Calculated properties

Q: What does DFT-PBEsol give for ZrGeSb (space group P4/nmm, tetragonal)?
A: The volume is 21 Å³ per atom.

Q: What does r2SCAN+U give for Na2Cu5Si4O14 (space group P-1)?
A: The volume is 12 Å³ per atom.

Q: What does r2SCAN+rVV10 give for NbMo<sub>3</sub> intermetallic (space group Fm-3m, cubic)?
A: The volume is 16 Å³ per atom.

Task: estimate the r2SCAN+rVV10 result for Y<sub>3</sub>NiSn<sub>3</sub> intermetallic (space group Imm2, orthorhombic).
Answer: volume 25 Å³ per atom

Task: estimate the DFT-r2SCAN result for MnNi<sub>4</sub> intermetallic (space group I4/m, tetragonal).
Answer: volume 11 Å³ per atom

Q: What does DFT-r2SCAN give for Sr<sub>2</sub>MnSbO<sub>6</sub> (space group I4/m, tetragonal)?
A: The volume is 12 Å³ per atom.

Q: What does r2SCAN+rVV10 give for La<sub>5</sub>In<sub>2</sub> intermetallic (space group Ibam, orthorhombic)?
A: The volume is 33 Å³ per atom.

Q: What does DFT-r2SCAN give for RbBrO3 (space group R3m)?
A: The volume is 18 Å³ per atom.

Task: estimate the rev-vdW-DF2 result for HfSBr (space group Pmmn, orthorhombic).
Answer: volume 23 Å³ per atom

Q: What does DFT-HSE06 give for Ba2YBiO6 (space group C2/m)?
A: The volume is 16 Å³ per atom.
When Ba2YBiO6 (Fm-3m) is measured, the volume is 15.73 Å³/atom (diffraction).

Q: What does DFT-r2SCAN give for TaNi4P2 (space group P42/mnm)?
A: The volume is 12 Å³ per atom.

Task: estimate the DFT-r2SCAN result for Ba<sub>2</sub>CaC<sub>6</sub>O<sub>6</sub>N<sub>6</sub> (space group R-3, rhombohedral).
Answer: volume 12 Å³ per atom
In experiments on it, the volume is 12.32 Å³/atom (153 K, diffraction).